Computed values

| compound | symmetry | case | experimental value | theory | result |
|---|---|---|---|---|---|
| Cd2STe | R3m | - | - | r2SCAN | elastic modulus C33 80.28 GPa; elastic modulus C44 12.64 GPa; VRH Poisson's ratio 0.341; isotropic aggregate VP 3.463 km/s; polycrystalline transverse sound velocity 1.699 km/s; θD from elastic constants 182.4 K |
| Ba2ScTaO6 | P4/mmm | - | - | PBEsol | elastic modulus C33 270.4 GPa; elastic modulus C44 89.60 GPa |
| Mo6SbSe8 | R-3 | - | - | GFN1-xTB (tight binding) | elastic modulus C33 166.9 GPa; elastic modulus C44 25.44 GPa; VRH Poisson's ratio 0.287; isotropic aggregate VP 3.746 km/s; polycrystalline transverse sound velocity 2.047 km/s; θD from elastic constants 246.0 K |
| Zr4SeTe7 | P3m1 | - | - | rVV10 | elastic modulus C33 41.93 GPa; elastic modulus C44 5.39 GPa; VRH Poisson's ratio 0.324 |
| LaYAl2O6 | P4/mmm | - | - | PBEsol | elastic modulus C33 380.1 GPa; elastic modulus C44 153.6 GPa |
| Mg2PBr | R3m | lattice parameters set to Mg2AsBr values | - | LDA | elastic modulus C33 32.69 GPa; elastic modulus C44 8.46 GPa; VRH Poisson's ratio 0.311; isotropic aggregate VP 4.182 km/s; polycrystalline transverse sound velocity 2.189 km/s; θD from elastic constants 240.9 K |
| 2H-MoSe2 | - | 1 GPa | MoSe2 (P63/mmc) at ambient pressure: C33 = 54.9 GPa (femtosecond pump-probe), C44 = 17.75 GPa (Raman spectroscopy) | LDA | elastic modulus C33 69.97 GPa; elastic modulus C44 24.00 GPa |
| In2AlN3 | I-4m2 | lattice parameters set to Ga2AlN3 values | - | PBE | elastic modulus C33 335.2 GPa; elastic modulus C44 43.25 GPa |